PET-OMAD-S (machine-learned potential) predicts that tetragonal AlAg in P4/mmm has a bulk modulus B of 98 GPa.
DFT (LDA) gives Te8Se in C2 a bulk modulus B of 44 GPa.
DFT-PBEsol predicts that orthorhombic HfGeO4 in Cmmm has a bulk modulus B of 220 GPa. When HfGeO4 (I41/a) is measured, the bulk modulus is 242 GPa (high-pressure angle-dispersive powder X-ray diffraction).
MACE-MPA-0 (machine-learned potential) predicts that PdSi in P213 has a bulk modulus B of 116 GPa.